With HSE06@PBE, we obtain for HgGa2S4 (Ama2) a calculated energy gap of 1.61 eV. When HgGa2S4 (defect chalcopyrite, I-4) is measured, the band gap is 2.84 eV (298 K).
Calculations on Hg2PbSe2Te (Immm, orthorhombic) with WC yield a volume per atom of 26.4 Å³ per atom.
Calculations on Hf4Ti3N7 (C2/m) (+1% uniaxial strain along [010]) with PET-OMAD-S (machine-learned potential) yield a volume per atom of 10.6 Å³ per atom.
Calculations on CrB-type ZrNi with PBEsol yield a DOS within ~0.2 eV of E_F of 0.704 states/eV per atom and an average band velocity magnitude at E_F of 3.106 10⁵ m/s.
With WC, we obtain for Cr2O3 (R-3c, rhombohedral) (biaxial ε_∥ = +1%, (10-10) plane) a magnetic moment per atom of 0.00 μB/atom.
With r2SCAN+D3(BJ), we obtain for In2SeS (R3m) an E_f of -0.70 eV/atom.
With PBE, we obtain for Na2Si2O5 (Ccc2, orthorhombic) (biaxial ε_∥ = +0.5%, (001) plane) a CBM effective mass of 0.51 m₀.
With SevenNet-l3i5 (machine-learned potential), we obtain for Ba2ScTaO6 (P4/mmm, tetragonal) a volume per atom of 14.5 Å³ per atom.
Calculations on YSc2N3 (P-3m1, trigonal) with PBE yield a volume per atom of 12.6 Å³ per atom.
With PBE+D3(BJ), we obtain for CdS (F-43m, cubic) (in the unit cell of CdSe) a VRH shear modulus G of 18.11 GPa, an isotropic Young's modulus in the Voigt–Reuss–Hill (VRH) scheme of 45.36 GPa, a C11 of 45.58 GPa, a C12 of 23.02 GPa and a C44 of 24.87 GPa. In the lab, unstrained CdS (P63mc) shows a shear modulus of 15 GPa and a Young's modulus of 45 GPa.
Calculations on bcc Fe (Im-3m, cubic) with MEAM (force field) yield a volume per atom of 11.7 Å³ per atom. As measured, it has a volume of 11.76 Å³/atom (298 K, diffraction).
Calculations on Mn2AuAl (Pmmm, orthorhombic) (biaxial ε_∥ = -1.5%, (001) plane) with LDA yield a DOS within ~0.2 eV of E_F of 0.891 states/eV per atom, an average band velocity magnitude at E_F of 2.759 10⁵ m/s, a DOS spin polarization near E_F of -28.71 % and a max. atomic spin moment m_s of 2.610 Bohr magnetons.